Q: What does r2SCAN give for Sn3Si3N8 [C2, No. 5] (uniaxial strain ε = +1% along [001])?
A: The strain energy per atom is 0.555 meV atom⁻¹ and the tension-positive uniaxial stress is 1.585 GPa.

Q: What does MS1 give for GaAl5P5As [P3m1]?
A: The V/N is 21 Å³/atom.

Q: What does PBEsol give for copper tungsten selenide (Cu2WSe5) [C2/m, No. 12]?
A: The V/N is 24 Å³/atom.

Q: What does LDA give for lanthanum copper cadmium arsenide (LaCuCdAs2) [P3m1, No. 156]?
A: The formation energy per atom is -0.7 eV/atom.

Q: What does MACE-MPA-0 (machine-learned potential) give for manganese nickel vanadium oxide (MnNiV2O7) [C2, No. 5] (uniaxial strain ε = -4.5% along [001]) (remark: not the ground state)?
A: The strain energy per atom is 8.136 meV atom⁻¹ and the tension-positive uniaxial stress is -4.171 GPa.

Task: estimate the HSE06+D3(BJ) result for TiSn3SSe7 [P3m1, No. 156].
Answer: calculated minimum vertical band gap 0.960 eV

Task: estimate the HSE06+D3(BJ) result for tantalum(IV) selenide (TaSe2) [R-3m, No. 166].
Answer: formation energy per atom -0.9 eV/atom

Experimentally, PuCo2 (Fd-3m) has a volume of 14.55 Å³/atom (diffraction).
Task: estimate the optPBE-vdW result for PuCo2 intermetallic [Fd-3m, No. 227] (remark: doubtful).
Answer: V/N 13 Å³/atom

Q: What does LDA give for HSF [P212121, No. 19]?
A: The calculated band gap E_g is 2.1 eV.

When NaCN (Fm-3m) is measured, the density is 1.6 g/cm³ (298 K).
Task: estimate the HSE06 result for sodium cyanide (NaCN) [R3m, No. 160].
Answer: theoretical density 1.645 g cm⁻³, mean nearest-neighbour (NN) spacing 1.565 Å, length of lattice vector a 5.329 Å, unit cell dimension c 6.032 Å and mean bond length between the Na site and its 8 nearest neighbours 2.938 Å

Task: estimate the SevenNet-l3i5 (machine-learned potential) result for Ni7Ge3Si [P-6m2].
Answer: shear modulus (VRH average) 37.94 GPa, E_Hill 106.4 GPa, elastic stiffness c11 258.5 GPa, elastic stiffness c12 200.0 GPa, elastic stiffness c13 115.9 GPa and elastic stiffness c33 266.7 GPa

Task: estimate the PBEsol+SOC result for chromium rhodium telluride (CrRh2Te4) [C2/m, No. 12].
Answer: total magnetic moment per atom 0.4 Bohr magnetons per atom